When a (010) film of ZrSiN2F2 (about 7 Å thick (on the ordered crystal's own axes), with H for the outermost F) is calculated with HSE06@PBE, the calculated band gap is 3.96 eV.

We ran HSE06@PBE on a free-standing 2D crystal of PtPdSe2S2 (Pc) (1 monolayer) and found that its calculated band gap is 2.21 eV.

When Janus SnSSe (P3m1) is calculated with LDA, the calculated band gap is 0.55 eV. Experiment gives SnSSe (alloy, P-3m1) a band gap of 1.59 eV (nanostructure, diffuse reflectance).

When the (11-20) face of AlBN2 (P3m1) (4.3 Å thick layer) is calculated with PBEsol, the calculated band gap is 1.84 eV.

When the (010) face of pseudobrookite-type MgTi2O5 (9.8 Å thick layer) is calculated with HSE06, the calculated band gap is 4.19 eV. As measured, bulk MgTi2O5 (Cmcm) has a band gap of 3.6 eV (298 K).

When the (10-10) face of Fe3Co3NiPd2 (P31m) (7.7 Å thick layer) is calculated with PBEsol, the calculated band gap is 0.00 eV.

We ran PBE0@PBE on Al6P3SbAs2 (C2) and found that its calculated band gap is 2.29 eV.

When Al5NP4 (Imm2) is calculated with PBE+D3(BJ), the calculated band gap is 0.62 eV.

We ran HSE06 on the (10-10) face of w-BN (6.6 Å thick layer) and found that its calculated band gap is 5.55 eV. In experiments on bulk BN (hexagonal, P63/mmc), the band gap is 6.4 eV (approximate).

We ran r²SCAN on Sr2ZnN2 (I4/mmm) and found that its calculated band gap is 1.14 eV.

We ran PBE+D3 on the (11-20) face of AgAuCuSn (P3m1) (4.2 Å thick layer) and found that its calculated band gap is 0.00 eV.

We ran HSE06@PBE on the (100) face of ZrSe2 (Pca2_1) (13.3 Å thick layer) and found that its calculated band gap is 1.65 eV. When bulk ZrSe2 (1T, P-3m1) is measured, the band gap is 1.1 eV.